Computed values

CoTa2O6 (cobalt tantalate) in P42/mnm, no. 136 was studied in revPBE, where its electronic permittivity equals 6.48.
LiNb3O8 (lithium triniobate) in P21/c, no. 14 was studied in r²SCAN0, where its electronic permittivity equals 4.55.
Measurements on TmTe (Fm-3m) find an electronic permittivity of 4.5. Within PBE+U, rock-salt TmTe in Fm-3m (4f electrons in the valence) is found to have an electronic permittivity of 8.14.
Experimentally, AgBr (Fm-3m) has an electronic permittivity of 4.6 (from n squared). rock-salt silver(I) bromide in Fm-3m, no. 225 was studied in BLYP, where its electronic permittivity equals 5.58.
Measurements on CdGeAs2 (I-42d) find an electronic permittivity of 12.867 (chalcopyrite, along c). Within r²SCAN+rVV10 with independent particles and r²SCAN+rVV10's gap, chalcopyrite CdGeAs2 in I-42d (on the r2SCAN+rVV10 structure) is found to have an electronic permittivity of 15.2.
CaC2-type barium peroxide was studied in RPBE, where its electronic permittivity equals 3.41.
Within RPBE, 7M-calcium pyrotantalate is found to have an electronic permittivity of 4.57.
Ba3MgSb2O9 in P63/mmc, no. 194 was studied in RPBE, where its electronic permittivity equals 3.95.
Within LDA, LiBaF3 (lithium barium fluoride) in Pm-3m, no. 221 is found to have an electronic permittivity of 2.74.
Within RPBE, gadolinium aluminate perovskite is found to have an electronic permittivity of 4.48.
Within PBE, Na2W2O7 (sodium ditungstate) in Cmce, no. 64 is found to have an electronic permittivity of 3.17.
Within PBEsol+U, Ba2CoWO6 in Fm-3m, no. 225 (remark: on the crystal relaxed again in that) is found to have an electronic permittivity of 5.18.
Experiment gives KCoF3 (Pm-3m) an electronic permittivity of 2.25 (cubic perovskite). perovskite potassium cobalt trifluoride (on the r2SCAN+U structure) was studied in HSE06 (remark: on the structure from r²SCAN+U), where its electronic permittivity equals 2.25.
copper metaborate CuB2O4 (on the r2SCAN structure) was studied in r²SCAN with independent particles and r²SCAN's gap, where its electronic permittivity equals 3.72.
Within r2SCAN, fergusonite lanthanum niobate in C2/c, no. 15 (on the r2SCAN+rVV10 structure) is found to have an electronic permittivity of 4.48.
Measurements on ZrO2 (P42/nmc) find an electronic permittivity of 4.9 (tetragonal, orientation average). Within r2SCAN, ZrO2 in P42/nmc is found to have an electronic permittivity of 5.06.
Within HSE06, B1 calcium sulphide (on the r2SCAN structure) (remark: on the structure from r²SCAN) is found to have an electronic permittivity of 4.44.
Within BLYP, wolframite-type manganese molybdate in P2/c, no. 13 is found to have an electronic permittivity of 11.8.
Experimentally, Y3Fe5O12 (Ia-3d) has an electronic permittivity of 4.84 (garnet). Within r²SCAN+U with independent particles and HSE06's gap, yttrium iron garnet (YIG) (on the r2SCAN+U structure) is found to have an electronic permittivity of 4.38.
In the lab, CdCr2S4 (Fd-3m) shows an electronic permittivity of 7.84 (spinel, 79 K). Within r²SCAN with independent particles and HSE06's gap, spinel CdCr2S4 in Fd-3m (on the r2SCAN structure) is found to have an electronic permittivity of 7.52.
Within LDA, BaNd2Ti3O10 in P21/m, no. 11 (remark: it relaxed far from the starting structure) is found to have an electronic permittivity of 5.44.
In the lab, LiH (Fm-3m) shows an electronic permittivity of 3.61. B1 lithium hydride (on the r2SCAN+D4 structure) was studied in r2SCAN, where its electronic permittivity equals 3.91.
thenardite (Na2SO4) in Fddd was studied in r²SCANh, where its electronic permittivity equals 2.15.
Within revPBE+D3, BaEr2ZnO5 in Pnma is found to have an electronic permittivity of 4.50.
Experimentally, GaP (F-43m) has an electronic permittivity of 9.11. cubic gallium(III) phosphide (on the r2SCAN structure) was studied in PBEsol (remark: on the structure from r²SCAN), where its electronic permittivity equals 10.7.
Eu2W3O12 in C2/c (on the r2SCAN structure) was studied in r²SCAN with independent particles and HSE06's gap, where its electronic permittivity equals 3.90.
Experimentally, Bi2O2Se (I4/mmm) has an electronic permittivity of 13.3 (single crystal, in the basal plane, infrared reflectivity fit). Within r2SCAN, Bi2O2Se (bismuth oxyselenide) in I4/mmm, no. 139 (on the r2SCAN+rVV10 structure) is found to have an electronic permittivity of 11.0.
In experiments on KF (Fm-3m), the electronic permittivity is 1.85. Within r²SCAN0, B1 potassium fluoride is found to have an electronic permittivity of 1.87.
Within r2SCAN, orthorhombic lanthanum gallate (on the r2SCAN+rVV10 structure) is found to have an electronic permittivity of 4.63.
As measured, BaF2 (Fm-3m) has an electronic permittivity of 2.09. Within r²SCAN with spin-orbit coupling, by independent particles and with the shift to HSE06's gap, cubic barium fluoride (on the r2SCAN structure) is found to have an electronic permittivity of 2.26.
PbCuAsS3 in Pmn21 was studied in B3LYP, where its electronic permittivity equals 6.54.
inverse spinel copper(II) ferrite in Imma, no. 74 was studied in HSE06+D3 (remark: D3 may have made this false), where its electronic permittivity equals 5.47.